double perovskite barium indium niobate
functional: PBEsol
crystal density: 6.796 g/cm3
⟨dNN⟩: 2.187 Å
length of lattice vector a: 8.268 Å
mean In-site bond distance (CN = 6): 2.153 Å
expt.: a = 8.282 Å (diffraction)

BNO4 (I-4)
functional: PBEsol
crystal density: 3.050 g/cm3
⟨dNN⟩: 1.396 Å
length of lattice vector a: 4.013 Å
c-axis length: 6.005 Å
mean B-site bond distance (CN = 4): 1.478 Å

PdN2 (I41/amd)
functional: PBE
crystal density: 5.858 g/cm3
⟨dNN⟩: 2.014 Å
length of lattice vector a: 3.935 Å
c-axis length: 9.845 Å
mean N-site bond distance (CN = 3): 2.020 Å

calcite-type TiBO3 (R-3c)
functional: PBEsol
crystal density: 3.834 g/cm3
⟨dNN⟩: 1.519 Å
length of lattice vector a: 4.662 Å
c-axis length: 14.72 Å
mean Ti-site bond distance (CN = 6): 2.052 Å
expt.: a = 4.672, c = 14.949 Å (diffraction)

LiAg3 (I4/mmm)
functional: r²SCAN
crystal density: 8.292 g/cm3
⟨dNN⟩: 2.853 Å
length of lattice vector a: 4.035 Å
c-axis length: 8.131 Å
mean Ag-site bond distance (CN = 12): 2.860 Å

NbTaCSi (R3m)
functional: PBE
crystal density: 9.168 g/cm3
⟨dNN⟩: 2.326 Å
length of lattice vector a: 3.162 Å
c-axis length: 19.70 Å
mean Nb-site bond distance (CN = 3): 2.184 Å

HfRuCoNi (F-43m)
functional: PBEsol
crystal density: 12.05 g/cm3
⟨dNN⟩: 2.610 Å
length of lattice vector a: 6.027 Å
mean Hf-site bond distance (CN = 8): 2.610 Å

CaSrZr2O6 (Cmmm)
functional: PBE
crystal density: 4.861 g/cm3
⟨dNN⟩: 2.194 Å
length of lattice vector a: 8.111 Å
unit-cell edge length b: 8.180 Å
c-axis length: 4.182 Å
minimum distance from Zr to any other atom: 2.091 Å

Mg2Cd2CaZnS6 (Cm)
functional: r²SCAN
crystal density: 3.255 g/cm3
⟨dNN⟩: 2.448 Å
length of lattice vector a: 15.19 Å
unit-cell edge length b: 4.092 Å
c-axis length: 9.711 Å
β (conventional cell): 105.1 °

CsCuSnN2 (P-4m2)
functional: PBEsol
crystal density: 5.823 g/cm3
⟨dNN⟩: 2.345 Å
length of lattice vector a: 3.761 Å
c-axis length: 6.917 Å
mean Cu-site bond distance (CN = 4): 2.177 Å

TaNbC2 (Pmmn)
functional: r²SCAN
crystal density: 11.03 g/cm3
⟨dNN⟩: 2.223 Å
length of lattice vector a: 3.165 Å
unit-cell edge length b: 4.476 Å
c-axis length: 6.329 Å
mean C-site bond distance (CN = 6): 2.238 Å

osbornite (titanium nitride), biaxially strained by -2% in the (001) plane
functional: PBE
crystal density: 5.523 g/cm3
⟨dNN⟩: 2.083 Å
shortest N nearest-neighbour distance: 2.083 Å
distance from N to its farthest first-shell neighbor: 2.144 Å
strain component in the direction normal to (001): 0.844 %
expt.: unstrained TiN (face-centred cubic, Fm-3m): density = 5.4 g/cm³ (298 K)

Ga4Al3N4Sb3 (Cm)
functional: PBEsol
crystal density: 5.642 g/cm3
⟨dNN⟩: 2.098 Å
length of lattice vector a: 11.53 Å
unit-cell edge length b: 3.213 Å
c-axis length: 12.44 Å
β (conventional cell): 94.08 °

Cd2SSe (P4/nmm)
functional: rev-vdW-DF2
crystal density: 6.404 g/cm3
⟨dNN⟩: 2.722 Å
length of lattice vector a: 3.950 Å
c-axis length: 11.16 Å
mean Cd-site bond distance (CN = 3): 2.765 Å

nickel germanide (NiGe) (P6/mmm)
functional: PBE
remark: doubtful
crystal density: 7.576 g/cm3

magnesium sulfide (MgS) (F-43m)
functional: PBEsol
crystal density: 2.076 g/cm3
⟨dNN⟩: 2.446 Å
length of lattice vector a: 5.650 Å
minimum distance from Mg to any other atom: 2.446 Å
expt.: a = 5.62 Å (zincblende); MgS (cubic, Fm-3m): density = 2.68 g/cm³ (theoretical density)

Ta2Sn2S6TeSe (P3m1)
functional: rVV10
crystal density: 5.909 g/cm3
⟨dNN⟩: 2.597 Å
length of lattice vector a: 3.635 Å
c-axis length: 24.51 Å
avg. 1NN shell distance (Ta site): 2.568 Å

strontium titanate (SrTiO3) (P4mm)
functional: PBE
crystal density: 4.946 g/cm3
⟨dNN⟩: 2.077 Å
length of lattice vector a: 3.932 Å
c-axis length: 3.984 Å
mean Sr-site bond distance (CN = 4): 2.718 Å
expt.: SrTiO3 (Pm-3m): density = 5.13 g/cm³ (synthetic)

HfGeN2 (P4/nmm)
functional: PBE
crystal density: 8.565 g/cm3
⟨dNN⟩: 2.172 Å
length of lattice vector a: 3.064 Å
c-axis length: 11.53 Å
mean Ge-site bond distance (CN = 6): 2.552 Å

Nb4AsP3 (P1)
functional: PBE
crystal density: 6.817 g/cm3
⟨dNN⟩: 2.546 Å
length of lattice vector a: 6.229 Å
unit-cell edge length b: 6.757 Å
c-axis length: 6.760 Å

TaCu5 (R-3c)
functional: r²SCAN
crystal density: 10.89 g/cm3
⟨dNN⟩: 2.553 Å
length of lattice vector a: 4.534 Å
c-axis length: 25.64 Å
mean Ta-site bond distance (CN = 12): 2.627 Å

Ti3Sn (Pm-3m), uniaxially strained by -0.75% along [001]
functional: PBE
crystal density: 6.038 g/cm3
⟨dNN⟩: 2.938 Å
shortest Ti nearest-neighbour distance: 2.938 Å
distance from Ti to its farthest first-shell neighbor: 2.954 Å
mean transverse normal strain: 0.344 %
expt.: unstrained Ti3Sn (P63/mmc): density = 6 g/cm³

AlBAs2 (P-6m2)
functional: PBE+D3(BJ)
crystal density: 4.158 g/cm3
⟨dNN⟩: 2.197 Å
length of lattice vector a: 3.662 Å
c-axis length: 19.36 Å
mean As-site bond distance (CN = 3): 2.244 Å

CaRhO2S (P4/mmm)
functional: PBE
crystal density: 4.522 g/cm3
⟨dNN⟩: 2.225 Å
length of lattice vector a: 3.922 Å
c-axis length: 4.942 Å
mean Rh-site bond distance (CN = 4): 1.961 Å